compound, symmetry, case, functional, remark, result, experimental value
lead hafnium titanium oxide Pb₃Hf₂TiO₉, #6, -, HSE, -, calculated band gap 3.89 eV, -
Sc2InN3, Immm, -1.2% uniaxial strain along [100], GGA-PBE, -, atomic volume 11.9 A^3/atom, -
Mg2CuGeO4, Cm, -, optB88-vdW, -, DOS near EF (about ±0.2 eV) 0.306 states/eV per atom, -
scandium bismuth iron oxide ScBiFe₂O₆, #146, ferromagnetic (0001) planes stacked antiferromagnetically, LAK, -, largest local spin magnetic moment μ_spin 4.027 Bohr magnetons, -
monoclinic LiYO₂, -, (001) plane strained biaxially by +2.4%, GGA-PBE, -, longest Li bond length in the first coordination shell 2.040 Å; relative change in the (001) interplanar spacing -2.060 %, -
zirconium titanium germanide ZrTiGe₂, #59, -, r²SCAN, -, DOS near EF (about ±0.4 eV) 0.406 states/eV per atom, -
NiAs-type ZrTe, #194, -, LDA, -, formation energy per atom -0.97 eV per atom, -
gallium phosphide GaP, #186, at the lattice parameters of InP, GGA-PBE, doubtful, elastic stiffness coefficient c44 29.78 GPa; νH -0.045; aggregate compressional wave velocity VP 4.422 km/s; isotropic aggregate VS 3.194 km/s; Debye temperature ΘD from the average sound velocity 344.9 K, "unstrained GaP (F-43m): Poisson's ratio = 0.31 (single crystal), longitudinal speed of sound = 6.32 km/s (298 K), transverse speed of sound = 3.75 km/s; unstrained GaP (cubic, F-43m): Debye temperature = 445 K (300 K)"
titanium aluminum nitride Ti₆AlN₇, #12, -, SevenNet-0 (machine-learned potential), -, incompressibility 294 GPa, -
Ta-W-Co compound TaWCo₆, #187, -, SevenNet-l3i5 (machine-learned potential), -, elastic stiffness coefficient c44 60.57 GPa; νH 0.379; aggregate compressional wave velocity VP 5.573 km/s; isotropic aggregate VS 2.460 km/s; Debye temperature ΘD from the average sound velocity 362.7 K, -
hafnium niobium tin oxide HfNbSnO₆, #44, -, GGA-PBE, doubtful, DOS near EF (about ±0.2 eV) 0.144 states/eV per atom, -
gallium aluminum phosphide GaAlP₂, #115, (001) plane strained biaxially by +1%, GGA-PBE, without LO-TO splitting, top zone-centre optical mode 434 cm⁻¹, -
MoSeTe, -, "isolated sheet, in-plane εxx = εyy = -1.2%", Stillinger-Weber (force field), without LO-TO splitting, top zone-centre optical mode 378 cm⁻¹, -
Zr₂GeSiO₈, #12, -, rigid-ion Morse (force field), -, atomic volume 10.8 A^3/atom, -
Y-Co-Cu compound YCoCu, #74, -, GGA-PBE, -, net spin moment 0.20 Bohr magnetons per atom, -
Ni₃GeSi₂, #25, (001) plane strained biaxially by +2%, GGA-PBE, -, atomic volume 12.7 A^3/atom, -
Al5Sb4As, I-4, -, GGA-PBEsol, -, formation energy per atom -0.18 eV per atom, -
Ga₅P₃As₂, #160, -, GFN1-xTB (tight binding), -, atomic volume 23.0 A^3/atom, -
Lu2CdS4, Fd-3m, -, PET-OMat-S+D3(BJ) (machine-learned potential), -, incompressibility 72 GPa, -
rock-salt LiCl, Fm-3m, +0.8% biaxial strain in the (110) plane, GGA-PBEsol, without LO-TO splitting, top zone-centre optical mode 206 cm⁻¹, "LiCl (Fm-3m): highest zone-centre phonon = 201 cm⁻¹ (film, far-infrared transmission)"
cubic Ag₂O, #224, +1.5% [110] uniaxial strain, GGA-PBE, -, elastic strain energy 0.060 meV per atom; stress along the uniaxial loading direction (positive for tension) -0.029 GPa, -
cubic LaFeO3, Pm-3m, at 2 GPa, GGA-PBEsol, -, DOS near EF (about ±0.2 eV) 0.422 states/eV per atom; spin polarisation in the vicinity of the Fermi level -50.95 %; largest local spin magnetic moment μ_spin 2.920 Bohr magnetons, "LaFeO3 (orthorhombic perovskite, Pnma) at ambient pressure: ordered moment = 4.4 μB (for Fe, neutron diffraction)"
W2Mo2SSe7, Pm, -, LDA, -, "calculated direct gap Eg,dir 1.076 eV", -
Ru4Pt2NiAl7, P4mm, at 8 GPa, TPSS, -, DOS near EF (about ±0.4 eV) 0.421 states/eV per atom, -
molybdenum rhenium sulfide Mo₃ReS₈, #44, (010) plane strained biaxially by +1%, r²SCAN+D3(BJ), -, atomic volume 18.1 A^3/atom, -
Ag, P6/mmm, -, EAM (force field), -, lowest ω_opt(Γ) (< 0 if imaginary) -37.76 cm⁻¹, -
Ir-Pt compound Ir₇Pt, #65, (010) plane strained biaxially by +2.4%, r²SCAN, -, atomic volume 14.8 A^3/atom, -
rhodium silver boride Rh₃AgB₄, #25, "+1.5% uniaxial deformation along [001], cell otherwise fixed", PET-OMAD-S (machine-learned potential), doubtful: it relaxed to a cell whose proportions differ from the given one's by over 8%, elastic strain energy 2.766 meV per atom; stress along the uniaxial loading direction (positive for tension) 5.449 GPa, -
hafnium zirconium aluminum nitride HfZr₂Al₂N₅, #166, -, vdW-DF-cx, -, DOS near EF (about ±0.2 eV) 0.233 states/eV per atom, -
BiSbSe2Te, -, "sheet, +0.75% biaxial strain in its plane", PET-OMat-S+D3(BJ) (machine-learned potential), without LO-TO splitting, top zone-centre optical mode 188 cm⁻¹, -
sodium vanadium oxide Na₃VO₄, #121, -, GGA-PBE, -, atomic volume 15.3 A^3/atom, -
magnesium cadmium indium oxide MgCdIn₄O₈, #216, at the lattice parameters of MgCdGa₄O₈, PBEsol+D3, doubtful, direction-averaged hole mass mh (harmonic mean) 5.629 m₀, -